Simulation summary

* AgCuTlInSe4 in I-4: GGA-PBEsol volume 26.2 Å³/atom
* PdSeO3 in P21/m, -1.6% biaxial strain in the (001) plane: DFT-LDA volume 13.9 Å³/atom; vs experiment: unstrained PdSeO3 (P21/m): volume = 15.14 Å³/atom (193 K, diffraction)
* TiHfCAs in No. 187: r2SCAN meta-GGA volume 14.6 Å³/atom
* CaCu2O3 in No. 59: MACE-MPA-0 (machine-learned potential) volume 12.8 Å³/atom
* Cd3Mg2Se2Te3 in No. 160: GGA-PBEsol volume 31.2 Å³/atom
* KO2Cl in No. 15: HSE06 hybrid DFT volume 21.6 Å³/atom; vs experiment: KO2Cl (Cmcm): volume = 18.07 Å³/atom (293 K, diffraction)
* chalcopyrite cadmium silicon phosphide, uniaxial strain ε = +0.5% along [100]: r2SCAN+D3(BJ) volume 21.0 Å³/atom
* Zr3TiV4Ge4 in No. 107: GGA-PBEsol volume 16.0 Å³/atom
* AlB2-type magnesium diboride in No. 191: GGA-PBEsol volume 9.5 Å³/atom; vs experiment: volume = 9.68 Å³/atom (diffraction)
* Cs3AuIBr in No. 44: r2SCAN+SOC volume 52.1 Å³/atom
* LaAuSe2 in C2/m, -1% biaxial strain in the (001) plane: rMS-RPBEl volume 32.0 Å³/atom
* Ti3Fe2Ga3 in No. 189: HSE06 hybrid DFT volume 14.2 Å³/atom